DFT results

| Crystal | Space group | Method | Result | measured |
|---|---|---|---|---|
| ScTi5N3(100) surface | C2/m | r2SCAN meta-GGA | workfunction 3.51 eV | - |
| ScCo2P2 | I4/mmm | r2SCAN meta-GGA | max. atomic moment 0.75 μB; magnetisation μ_0M 0.00 T; unsigned degree of spin polarisation at E_F 0.00 %; FM stabilisation energy against the most favourable competing order -8 meV per magnetic atom | - |
| EuIn31As31S | R3m | r²SCAN+rVV10 | heat of formation -0.39 eV/atom | - |
| Ca3SbN | Cmcm | r2SCAN meta-GGA | volume 23.8 A^3/atom | Ca3SbN (Pm-3m): volume 22.87 Å³/atom (diffraction) |